First-principles data

When YScAlN3 in Imm2 (-2% biaxial strain in the (010) plane) is calculated with PBEsol, the first-shell Sc bond distance (max.) is 2.358 Å and the ε⊥ (normal to the (010) plane) is 1.468 %.

We ran HSE06@PBE on Li2NbBiO6 in R3 ((0001)-plane biaxial strain: +3.6%) and found that its calculated bandgap energy is 1.42 eV.

We ran SevenNet-0 (machine-learned potential) on Mn6AuZnN2 in P4/mmm and found that its lowest zone-centre optic mode frequency (negative when imaginary) is 65.06 cm-1.

We ran r2SCAN on KScSiO4 in P63 and found that its ΔHf is -3.12 eV per atom.

We ran r2SCAN on Ge8SSe4Te3 in Pm and found that its calculated min. direct gap is 0.573 eV.

Experimentally, unstrained ZrSiO4 (I41/amd) has a volume of 10.90 Å³/atom (diffraction). When zirconium(IV) silicate in P63mc ((0001)-plane biaxial strain: +1%) is calculated with PBEsol, the cell volume per atom is 23.4 A^3/atom.

When ZnNi2O4 in I41/a is calculated with r2SCAN, the largest on-site spin moment is 0.930 Bohr magnetons.

When TiMoCSn in Pmm2 is calculated with PBEsol, the ΔHf is 0.74 eV per atom.

When H2ZnSO5 in P-1 is calculated with LDA, the hole conductivity effective mass (directional harmonic mean) is 1.769 m₀.

We ran PBE+D3(BJ) on InGaS2 in P-6m2 (uniaxial [0001] strain of -3%) and found that its mean lateral strain ε_lat is 0.390 %.

We ran LDA on GeSnO2 in P4mm (remark: doubtful: it includes the strain energy of another functional's geometry) and found that its ΔHf is -1.36 eV per atom.

When a 2D sheet of Hf4S4Te3Se (lattice fixed to that of Ti4S4Te3Se) is calculated with LDA, the work function Φ is 4.77 eV.

When a 2D sheet of SnGeTe2 is calculated with HSEsol (remark: doubtful), the conduction band minimum below the vacuum level is 3.59 eV.

When CoAgSi2 in Pmn21 (lattice fixed to that of CoCuSi2) is calculated with PBE, the calculated bandgap energy is 0.00 eV.

When YScGaN3 in P3m1 (lattice fixed to that of YScInN3) is calculated with GW (G₀W₀@PBE), the calculated bandgap energy is 1.68 eV.

When In2AlSbAs2 in P3m1 ((0001)-plane biaxial strain: -0.8%) is calculated with PBEsol, the E_strain is 1.290 meV/atom and the average in-plane stress (σxx + σyy)/2 (tensile > 0) is -0.903 GPa.

We ran MACE-MPA-0 (machine-learned potential) on LiAg2 in P-62m (uniaxial [1-100] strain of -3.6%) and found that its cell volume per atom is 16.6 A^3/atom.

We ran PET-OMat-S (machine-learned potential) on CrFe3 in R-3m (remark: not the ground state) and found that its cell volume per atom is 10.8 A^3/atom.

We ran LDA on HgZnS2 in P3m1 (-0.8% biaxial strain in the (0001) plane) and found that its lattice parameter a is 3.880 Å, its c lattice constant is 26.24 Å, its ρ is 6.409 g/cm^3, its mean nearest-neighbor separation is 2.355 Å, its shortest center-to-vertex distance in the Hg coordination polyhedron is 2.462 Å and its first-shell Hg bond distance (max.) is 2.499 Å.

We ran MACE-MPA-0+D3(BJ) (machine-learned potential) on Mg2GaAl3O8 in Cm (-2.4% uniaxial strain along [010]) and found that its E_strain is 2.551 meV/atom and its σ (uniaxial, tension positive) is -3.403 GPa.

We ran optB88-vdW on La2IrAuSi2 in Imm2 and found that its density of states within about 0.2 eV of the Fermi energy is 0.651 states/eV per atom.

We ran PBE+D3(BJ) on VTaSe4 in P-6m2 and found that its lattice parameter a is 3.375 Å, its c lattice constant is 12.08 Å, its ρ is 7.634 g/cm^3, its mean nearest-neighbor separation is 2.541 Å, its shortest center-to-vertex distance in the Se coordination polyhedron is 2.498 Å and its first-shell Se bond distance (max.) is 2.584 Å.

As measured, unstrained GaN (zincblende, F-43m) has a = 4.503 Å (300 K) and a density of 6.095 g/cm³. We ran PBEsol on β-gallium mononitride (uniaxial [111] strain of +1.5%) and found that its lattice parameter a is 4.511 Å, its ρ is 6.058 g/cm^3, its mean nearest-neighbor separation is 1.950 Å, its shortest center-to-vertex distance in the Ga coordination polyhedron is 1.950 Å, its first-shell Ga bond distance (max.) is 1.963 Å and its mean lateral strain ε_lat is -0.258 %.

We ran PBE+D3 on Ga2Al3N5 in I-4m2 (at a pressure of 6 GPa) and found that its conduction-band effective mass is 0.27 m₀.